We ran r2SCAN+rVV10 on Cs3ErF6 (space group C2/m) and found that its ΔHf is -3.6 eV/atom.
We ran r2SCAN+rVV10, for the best-conducting or the mean polarisation on the scandium nickel silicide Sc3Ni4Si4 (space group #71) (remark: above a zero of ε1 at 0.81 eV that is too damped to count) and found that its energy of the lowest-lying plasmon mode for the most conducting or the mean polarization is 18.76 eV.
When a (310)-oriented surface of hafnium tantalum nitride Hf3TaN2 (space group #63) is calculated with r²SCAN, the electron work function is 4.0 eV.
We ran r²SCAN on the Fe-Co-Ni compound FeCo4Ni4 (space group #139) and found that its calculated density is 9.05 g/cc, its ΔE vs. competing phases is 51 meV atom⁻¹, its crystal binding energy relative to isolated atoms is 4.70 eV/atom and its electronic density of states at the Fermi level N(EF) is 0.96 per eV per atom.
When the Pt-Cu-Ga compound PtCuGa4 (space group #123) is calculated with r2SCAN, from the Fermi surface, the mean intraband plasma frequency is 7.58 eV.
We ran r²SCAN on the Au-Ga-Sn compound AuGaSn (space group #129) and found that its r2SCAN resistivity of a square wire of width 8 nm at room temperature is 32.1 uOhm cm.
We ran r2SCAN, with HSE06's ε∞ on the barium vanadium oxide Ba5V3O13 (space group #176) and found that its static k value is 10.
We ran r2SCAN+U on VO2(B) (space group C2/m) and found that its K0 is 178 GPa. In experiments on VO2 (C2/m), the bulk modulus is 129.1 GPa (nanostructure, X-ray diffraction in a diamond anvil cell).
We ran r²SCAN on TiVB4 (space group P6/mmm) and found that its volume is 8 Å³ per atom.
We ran r²SCAN on the W-Mn compound W3Mn2 (space group #123) and found that its volume is 14 Å³ per atom.
We ran r²SCAN on NbO(AsO4) (space group #9) and found that its K0 is 57 GPa.
We ran r²SCAN on the scandium titanium nitride Sc3TiN4 (space group #221) and found that its volume is 11 Å³ per atom.
When the nickel indium arsenide Ni7InAs2 (space group #139) is calculated with r²SCAN, the λep⟨(ħω)²⟩ is 80.6 meV² and the logarithmic moment ω_log of the Eliashberg spectral function at the r2SCAN level, after any spin-orbit correction is 12.0 meV.
When a wurtzite ZnS(11-20) slab (space group #186) is calculated with r²SCAN, the IP is 6.4 eV. As measured, ZnS (phase not stated) has an ionisation energy of 7.6 eV.
When the strontium gallium sulfide SrGa2S4 (space group #66) is calculated with HSE06, with r2SCAN's spin-orbit correction, the calculated energy gap of the photodiode's absorbing layer is 3.85 eV.
We ran r2SCAN+rVV10 on the cesium samarium manganese selenide CsSmMnSe3 (space group #63) and found that its ΔHf is -1.7 eV/atom.
When the nickel chromium oxide NiCrO4 (space group #63) is calculated with r²SCAN, the K0 is 88 GPa.
When the mercury zinc telluride HgZn2Te3 (space group #9) is calculated with r2SCAN+rVV10, the net magnetic moment μ is 0.0 Bohr magnetons per atom.
When Y2O2Se (space group #139) is calculated with DD-r2SCANH with spin-orbit coupling, the calculated bandgap energy is 3.6 eV.
When In4Se3 (space group Pnnm) is calculated with r2SCAN+rVV10, the electron density-of-states effective mass is 0.21 mₑ, the hole density-of-states effective mass is 0.52 mₑ, the minimum energy separation to the next conduction band for states near the CBM is 0.14 eV, the smallest principal value of the conduction-band effective mass tensor is 0.15 mₑ, the largest principal value of the conduction-band effective mass tensor is 0.19 mₑ and the magnitude of the exchange splitting of the conduction band edge is 0.00 eV.
When CoTi2O2(PO4)2 (space group #14) is calculated with PBE0, the bandgap calculated with the PBE0 hybrid functional is 4.82 eV.
When inverse spinel NiFe2O4 (space group #74) (gap: G0W0, wavelength: 248, period: 100, width: 30, height: 150) is calculated with Meep, on r2SCAN with the gap of VASP's G0W0 from r2SCAN, the wire grid polarizer contrast ratio at 248 nm is 20.1 dB and the wire-grid transmission for the passed polarisation at 248 nm is 45 %.
We ran r2SCAN+rVV10 on the magnesium mercury cadmium telluride MgHg2Cd2Te5 (space group #119) and found that its calculated bandgap energy is 0.7 eV.
When NiCrO4·H2O (space group #15) is calculated with r2SCAN+U, the K0 is 47 GPa.